HSE06+BSE predicts that PbCd2Se2Te in P3m1 (at the lattice parameters of Cd2HgSe2Te) has a median energy of optical excitations of 3.859 eV.
BEEF-vdW predicts that L12 Pt3Cr in Pm-3m (biaxial ε∥ = +3%, (110) plane) has a net magnetic moment μ of 0.71 μ_B/atom. Measurements on unstrained Cr0.25Pt0.75 (Pm-3m) find a saturation moment per atom of 0.63 μB (spontaneous magnetization).
r2SCAN+SOC predicts that Mn2La in Fd-3m (remark: not the ground state) has an electronic DOS in a window of about ±0.2 eV centered on the Fermi energy of 1.108 states/eV per atom, a largest single-site spin moment (m_max) of 3.658 μ_B and a magnitude of the largest atomic orbital magnetic moment of 0.020 μ_B.
DFT-HSE06 gives CuAlOTe in P4/nmm a calculated energy gap of 0.00 eV.
DFT-HSE06 predicts that CdPb5SeTe5 in P3m1 (biaxial ε∥ = -0.8%, (0001) plane) has a calculated energy gap of 1.01 eV.
DFT-r2SCAN predicts that SnPd5 in C2/m (at the lattice parameters of Au5Sn) has an electronic DOS in a window of about ±0.2 eV centered on the Fermi energy of 0.690 states/eV per atom.
DFT-PBEsol gives Ir2MnGa in P4/mmm (moments aligned ↑↑↓) a net magnetic moment μ of 0.33 μ_B/atom.
HSE06+BSE gives Al2Cd2SiGeO8F2 in C2 (uniaxially strained by -2.4% along [010]) a n_BSE(589 nm) of 1.855.